DFT results

* WC-type MoP: r2SCAN volume 14 A^3/atom [observed: volume = 14.35 Å³/atom (diffraction)]
* CdZn2Sb2 [P-3m1]: PBEsol volume 23 A^3/atom
* Cl1 Cs4 F3 [Pm$\bar{3}$m, No. 221]: PBEsol volume 31 A^3/atom
* Ni2 Pt3 [P$\bar{3}$m1, No. 164]: vdW-DF2 volume 16 A^3/atom
* rock-salt ScAs: PBEsol volume 20 A^3/atom [observed: volume = 20.39 Å³/atom (diffraction)]
* Na2 Te1 [Fm$\bar{3}$m, No. 225], under 1.5 GPa pressure: PET-OMAD-S (machine-learned potential) volume 30 A^3/atom [observed: Na2 Te1 (Fm-3m) at ambient pressure: volume = 32.42 Å³/atom (diffraction)]
* wurtzite ZnS, (0001) biaxial strain, ε = -0.8%: Stillinger-Weber (force field) volume 20 A^3/atom [observed: unstrained ZnS (P63mc): volume = 19.81 Å³/atom (diffraction)]
* L11 PtCu [R-3m], at 3 GPa: PBEsol volume 13 A^3/atom
* Nb$_{2}$CAs MAX phase: PBEsol volume 14 A^3/atom
* C2 Ta1 Zr1 [P4/mmm, No. 123]: PET-OMAD-S (machine-learned potential) volume 12 A^3/atom
* tetragonal PbTiO3 [P4mm], at 5 GPa: PET-OMAD-S (machine-learned potential) volume 12 A^3/atom [observed: PbTiO3 (P4mm) at ambient pressure: volume = 12.68 Å³/atom (298 K, diffraction)]
* C1 Nb1 V1 [P3m1, No. 156]: PET-OMat-S (machine-learned potential) volume 13 A^3/atom
* CsCl-type YTl: PBEsol volume 26 A^3/atom [observed: volume = 26.39 Å³/atom (diffraction)]
* Ta [Im$\bar{3}$m, No. 229]: PBEsol volume 18 A^3/atom [observed: volume = 18.01 Å³/atom (diffraction)]
* C54-TiSi$_{2}$, under 4 GPa pressure: r2SCAN volume 14 A^3/atom [observed: TiSi2 (Fddd) at ambient pressure: volume = 14.14 Å³/atom (diffraction)]
* Ag1 Sn2 [Fm$\bar{3}$m, No. 225]: PBEsol volume 25 A^3/atom
* rutile GeO$_{2}$, (100) biaxial strain, ε = +3%: PBEsol volume 10 A^3/atom [observed: unstrained GeO2 (P42/mnm): volume = 9.23 Å³/atom (diffraction)]
* hexagonal close-packed Na: PBEsol (remark: doubtful) volume 35 A^3/atom [observed: volume = 37.81 Å³/atom (5 K, diffraction)]
* cubic BaF2 [Fm-3m]: SCAN volume 20 A^3/atom [observed: volume = 19.86 Å³/atom (diffraction)]
* TiAl [P-3m1], 2 + 2 superlattice: PBEsol volume 16 A^3/atom
* Al2 Ga1 N3 [I4/mmm, No. 139]: PBEsol volume 9 A^3/atom
* Ag1 Cu1 I2 [P$\bar{4}$m2, No. 115]: PET-OMAD-S (machine-learned potential) volume 30 A^3/atom
* wurtzite MgSe: optB88-vdW volume 27 A^3/atom
* Be1 S2 Zn1 [P3m1, No. 156]: PBE volume 17 A^3/atom
* Ga1 In1 N2 [R3m, No. 160]: LDA volume 13 A^3/atom
* cubic BAs, (111) biaxial strain, ε = -2.4%: PBEsol volume 13 A^3/atom [observed: unstrained BAs (F-43m): volume = 13.63 Å³/atom (diffraction)]
* Al1 Cu1 Ir1 Ru1 [P4mm, No. 99]: PBEsol volume 13 A^3/atom
* orthorhombic TlI: PBEsol volume 37 A^3/atom [observed: volume = 38.86 Å³/atom (diffraction)]
* rutile SnO$_{2}$, under 6 GPa pressure: rigid-ion Morse (force field) volume 12 A^3/atom [observed: SnO2 (P42/mnm) at ambient pressure: volume = 11.92 Å³/atom (diffraction)]
* half-Heusler HfNiSi: PBEsol volume 16 A^3/atom
* C3 Nb1 W2 [P$\bar{6}$m2, No. 187]: PBE volume 11 A^3/atom
* Ca1 Ge1 O3 [R$\bar{3}$c, No. 167]: PBE+D3(BJ) volume 15 A^3/atom [observed: Ca1 Ge1 O3 (Pnma): volume = 10.32 Å³/atom (diffraction)]